First-principles data

InAlPAs (space group Pmm2), +2.4% biaxial strain in the (001) plane by GW (G0W0@PBE) → calculated smallest direct gap 1.399 eV
monoclinic Ti3TaSi3Ge (space group Pm, no. 6) by PET-OMat-S (machine-learned potential) → lowest optical phonon at the zone centre (negative if imaginary) 122.3 cm⁻¹
T′-CuLa2O4 (space group I4/mmm, no. 139) by PBEsol → volume 14 Å³/atom [experiment: CuLa2O4 (Cmce): volume 13.58 Å³/atom (diffraction)]
γ-TiAl (space group P4/mmm) by PBE+rVV10L → lowest optical phonon at the zone centre (negative if imaginary) 266.2 cm⁻¹
orthorhombic SnTiSr2O6 (space group Amm2, no. 38) by PBE → calculated smallest direct gap 3.111 eV
trigonal CuCoSbP (space group P3m1, no. 156), biaxial ε_∥ = +1%, (11-20) plane by SevenNet-0 (machine-learned potential) → volume 16 Å³/atom
tetragonal VTiO4 (space group I-4m2, no. 119), biaxial ε_∥ = +2.4%, (001) plane by r2SCAN → magnetic moment 0.2 μB/atom
monoclinic MoTi2HfSi8 (space group Pm, no. 6) by rVV10 (remark: doubtful: it includes the strain energy of another functional's geometry) → formation energy -0.3 eV/atom
orthorhombic Pb3SrBa2O9 (space group Cmmm, no. 65) by MACE-MPA-0 (machine-learned potential) → formation energy -1.8 eV/atom
cubic VMg4N4 (space group P-43m, no. 215), nonmagnetic calculation by PBE (remark: doubtful) → density of states within about 0.4 eV of the Fermi level 0.424 states/eV per atom
trigonal ordered CuIn0.5Al0.5O2 (space group P-3m1, no. 164) by SevenNet-0+D3(BJ) (machine-learned potential) → elastic constant C44 13.74 GPa
cubic ordered Al0.75In0.25P (space group P-43m, no. 215), biaxial ε_∥ = +0.5%, (001) plane by PBEsol → volume 22 Å³/atom
monoclinic Ni4B3 (space group C2/c, no. 15) by LDA → density of states within about 0.4 eV of the Fermi level 0.410 states/eV per atom
Hg3Zn5S8 (space group P3m1), +1% biaxial strain in the (0001) plane by MACE-MPA-0 (machine-learned potential) → energy relative to the unstrained cell 1.536 meV/atom, mean in-plane stress, positive in tension 1.071 GPa
rhombohedral ordered Hg0.2Zn0.8S (space group R3m, no. 160), ε_[1-100] = +1%, uniaxial by MACE-MPA-0 (machine-learned potential) → energy relative to the unstrained cell 0.477 meV/atom, uniaxial stress, positive in tension 0.717 GPa
CoCu (space group Pmm2), +1.5% biaxial strain in the (001) plane by PBEsol → density of states within about 0.2 eV of the Fermi level 1.093 states/eV per atom, spin polarisation near the Fermi level -68.42 %, largest spin moment on one atom 1.624 μB, mean in-plane stress, positive in tension 4.985 GPa
B3 MgTe by PBE+D3 → shear modulus (Hill average) 11.13 GPa, Young's modulus (Hill average) 30.21 GPa, elastic constant C44 15.71 GPa, transverse speed of sound in a polycrystal 1.729 km/s, elastic Debye temperature 179.1 K
AlH3 (space group R-3c), -1.5% biaxial strain in the (10-10) plane by r2SCAN → volume 8 Å³/atom [experiment: unstrained AlH3 (Pnnm): volume 9.52 Å³/atom (293 K, diffraction)]
rhombohedral ordered GaTe0.5Se0.5 (space group R3m, no. 160), (0001) in-plane biaxial strain of -3.6%, no out-of-plane cell relaxation by r2SCAN+D3(BJ) → lowest optical phonon at the zone centre (negative if imaginary) 56.61 cm⁻¹
LaCuMo2O6 (space group P4/mmm) by revPBE (remark: doubtful: it includes the strain energy of another functional's geometry) → formation energy -1.7 eV/atom
Cd2B2O5 (space group P-1) by PBE+D3 → electron effective mass 0.44 m_e
tetragonal Al2CoTi (space group I4/mmm, no. 139) by PBE → magnetic moment 0.3 μB/atom
orthorhombic ordered AlP0.5As0.5 (space group Pmn2_1, no. 31), (001) in-plane biaxial strain of +1.6%, no out-of-plane cell relaxation by PBEsol → static dielectric constant 11
WMoS2Se2 (space group P-6m2) by GFN1-xTB (tight binding) → elastic constant C13 12.26 GPa, elastic constant C33 79.05 GPa, elastic constant C44 9.63 GPa, Poisson's ratio (Hill average) 0.265